Simulation summary

- orthorhombic H5NBr2 (Imm2): PET-OMAD-S+D3(BJ) (machine-learned potential) volume 15.0 Å³/atom
- Cd4S3Se (Cm): HISS volume 25.9 Å³/atom
- trigonal Cs2PbF6 (P-3m1), at 6 GPa: PBE0 volume 17.3 Å³/atom
- trigonal NaScS2O8 (P-3m1): GGA-PBEsol volume 13.2 Å³/atom
- SrTa2O6 (P-31m): HSE volume 14.5 Å³/atom; vs lab value: SrTa2O6 (Pnma): volume 13.12 Å³/atom (diffraction)
- Li2RuIn (F-43m): GGA-PBEsol volume 15.1 Å³/atom
- triclinic LaNiO4 (P-1), +1% uniaxial strain along [001]: HISS volume 12.8 Å³/atom
- Y2LuAlO (P4/mmm), at 5 GPa: HSE volume 19.5 Å³/atom
- Ga2NP (R3m), +3% biaxial strain in the (0001) plane: LDA volume 16.0 Å³/atom
- monoclinic SnPb2S2I2 (C2/m): SCAN+rVV10 volume 33.5 Å³/atom
- orthorhombic CdCoCu4O6 (Pmm2): SevenNet-l3i5 (machine-learned potential) (remark: not the ground state) volume 11.3 Å³/atom
- Nb10CrRe (I4/mmm): GGA-PBEsol volume 16.7 Å³/atom
- monoclinic LiC2S2 (C2/m): GGA-PBEsol volume 18.0 Å³/atom
- rhombohedral BaRuPb2O6 (R-3): GGA-PBEsol volume 15.6 Å³/atom
- trigonal SbGa3N3As (P3m1): SCAN+rVV10 volume 15.7 Å³/atom
- Na4Be4As3P (I4mm): GGA-PBEsol volume 16.7 Å³/atom